Calculated properties

Within PBEsol, Rh3Te2 (space group R32) is found to have an E_form of -0.18 eV/atom. Within r²SCAN+D3(BJ), AuFeFBr3 (space group P1) (remark: doubtful) is found to have an electron effective mass m* of 6.15 m0. Within WC, Bi2CN2O2 (space group P-3m1) is found to have a hole eff. mass (directional harmonic avg.) of 0.977 m0. Within rVV10, CCl3F3Si (space group C2/m) is found to have a volume per atom of 20.2 Å3/atom. In experiments on it, the volume is 21.24 Å³/atom (diffraction). Ge3Sn4 (space group P-3m1) was studied in r²SCAN, where its lattice parameter a equals 4.118 Å, its lattice parameter c equals 11.79 Å, its density equals 6.646 g/cm³, its mean nearest-neighbor separation equals 2.857 Å and its shortest Sn nearest-neighbor distance equals 2.827 Å. Within HSE06, Zn3SnHg2S6 (space group P1) (-3.6% axial strain along [100] at fixed cross-section) is found to have a calculated VBM–CBM gap of 1.23 eV. InBAs2 (space group P3m1) (at the lattice parameters of InBP2) was studied in HSE06, where its average DOS within approximately ±0.2 eV of the Fermi level equals 0.113 states/eV per atom. Within r²SCAN, Mo2GaC MAX phase (space group P63/mmc) (-2.4% uniaxial strain along [0001], other dimensions held) is found to have a calculated VBM–CBM gap of 0.00 eV. In the lab, unstrained Mo2GaC (P63/mmc) shows a band gap of 0 eV (a metal, no gap).